Task: estimate the hybrid DFT (HSE06) result for Ta3WAs4 in C2.
Answer: atomic volume 17 Å3/atom

Q: What does DFT (r2SCAN) give for BaY in Pmmn?
A: The atomic volume is 42 Å3/atom.

Q: What does DFT (LDA) give for HfSe in I4$_{1}$md, tetragonal?
A: The atomic volume is 19 Å3/atom.

Q: What does PET-OMat-S (machine-learned potential) give for rhombohedral LaAlO3 in R-3c (-1.2% uniaxial strain along [1-100])?
A: The atomic volume is 11 Å3/atom.
Experiment gives unstrained LaAlO3 (R-3c) a volume of 11.05 Å³/atom (diffraction).

Task: estimate the DFT (r2SCAN) result for La$_{2}$NiGaC in P4/mmm, tetragonal.
Answer: atomic volume 21 Å3/atom

Q: What does DFT (PBEsol) give for LaCN$_{2}$Br in P2$_{1}$/m, monoclinic?
A: The atomic volume is 16 Å3/atom.

Task: estimate the SevenNet-l3i5 (machine-learned potential) result for TaInSeCl$_{4}$ in C2, monoclinic.
Answer: atomic volume 33 Å3/atom

Task: estimate the DFT (PBEsol) result for CdBe$_{3}$S$_{4}$ in R3m, rhombohedral (at 0.5 GPa).
Answer: atomic volume 16 Å3/atom

Q: What does DFT (LDA) give for ZnInAlSe$_{4}$ in I$\bar{4}$, tetragonal?
A: The atomic volume is 25 Å3/atom.

Q: What does hybrid DFT (HSE06) give for Mg$_{3}$ZnS$_{3}$Te in R3m, rhombohedral?
A: The atomic volume is 24 Å3/atom.

Task: estimate the r2SCAN+D3(BJ) result for HfZrCN in Pmn2$_{1}$, orthorhombic.
Answer: atomic volume 13 Å3/atom

Task: estimate the r2SCAN+rVV10 result for KAgZrF$_{6}$ in P312, trigonal (at 10 GPa).
Answer: atomic volume 14 Å3/atom

Q: What does revPBE0 give for ordered HgS$_{0.8}$Se$_{0.2}$ in R3m, rhombohedral?
A: The atomic volume is 27 Å3/atom.

Task: estimate the DFT (r2SCAN) result for Sr2AgGa3 in P-6m2.
Answer: atomic volume 26 Å3/atom

Q: What does DFT (PBEsol) give for Ga2S2Se in I41md?
A: The atomic volume is 24 Å3/atom.

Q: What does optB88-vdW give for TaVGe in P4/nmm?
A: The atomic volume is 16 Å3/atom.

Task: estimate the MACE-MPA-0 (machine-learned potential) result for Mg2CdZn2Se5 in I-4m2.
Answer: atomic volume 26 Å3/atom

Task: estimate the DFT (r2SCAN) result for B2 ScRu.
Answer: atomic volume 16 Å3/atom
Experimentally, it has a volume of 16.43 Å³/atom (diffraction).

Q: What does DFT (r2SCAN) give for W$_{2}$RuAl$_{3}$ in P6$_{3}$/mmc, hexagonal?
A: The atomic volume is 14 Å3/atom.

Task: estimate the r2SCAN+rVV10 result for YCuP$_{2}$ in I$\bar{4}$m2, tetragonal.
Answer: atomic volume 17 Å3/atom
In experiments on YCuP2 (Cmme), the volume is 17.13 Å³/atom (diffraction).

Task: estimate the EAM (force field) result for Pt$_{3}$Al in I4/mcm, tetragonal (remark: doubtful).
Answer: atomic volume 15 Å3/atom

Task: estimate the PET-OMat-S (machine-learned potential) result for Sr$_{2}$ZnGe$_{3}$ in Cm, monoclinic.
Answer: atomic volume 25 Å3/atom

Q: What does DFT (PBEsol) give for Ti$_{4}$SiC$_{2}$S in P$\bar{6}$m2, hexagonal?
A: The atomic volume is 12 Å3/atom.

Task: estimate the SOGGA result for In$_{2}$SnPb in I$\bar{4}$m2, tetragonal (-2% strain applied along the [010] axis).
Answer: atomic volume 26 Å3/atom